| Formula | Space group | Case | experiment | Functional | Result |
|---|---|---|---|---|---|
| Mg2Hf5O12 | P-1, no. 2 | - | - | HSE06 | calculated Eg^dir 6.33 eV |
| Cd2TiGeO6 | P2_1/c, no. 14 | - | - | HSE06 | calculated E_gap 3.60 eV |
| PtZn3 | P6_3/mmc, no. 194 | - | - | r²SCAN | volumetric mass density 11.61 g/cm3; ΔE vs. competing phases 38 meV per atom; E_coh per atom 2.93 eV/atom; density of states at the Fermi level 0.30 per eV per atom |
| Co3Ni2Cu | P4/mmm, no. 123 | - | - | r²SCAN | heat of formation 0.02 eV/atom |
| Lu3Al5O12 garnet | - | - | optical gap 7.5 eV (garnet, Ce3+-activated phosphor host), density 6.73 g/cm³ (garnet, theoretical density from lattice constant) | HSE06 | calculated Eg^dir 6.65 eV; volumetric mass density 6.70 g/cm3; ΔE vs. competing phases -27 meV per atom |
| LiNiSn | Pmmn, no. 59 | - | - | r²SCAN | calculated E_gap 0.00 eV |
| ordered Sn0.1Ge0.9 | I-4, no. 82 | - | Sn0.1Ge0.9 (alloy, Fd-3m): smallest direct gap 0.53 eV (film, 59 nm, 82 K, photovoltage spectroscopy) | HSE06 | calculated E_gap 0.56 eV |
| ReAu3AlSi | P4/nmm | (001) surface, slab: large | - | RPBE | ΔE_ads(CO) at the RPBE level -0.47 eV |
| Pr3RhTe4 | Cc, no. 9 | (11-2) face | - | r2SCAN+rVV10 | surface formation energy 0.84 J/m² |
| NaLaCo2O5 | P2_1/m, no. 11 | - | - | r2SCAN+U | bulk modulus 156 GPa |
| La3Bi5O12 | P1 | - | - | r2SCAN+U | bulk modulus 57 GPa |
| TiSnO2F4 | P-1, no. 2 | - | - | HSE06 | calculated Eg^dir 5.42 eV; calculated Eg^SOC 5.33 eV |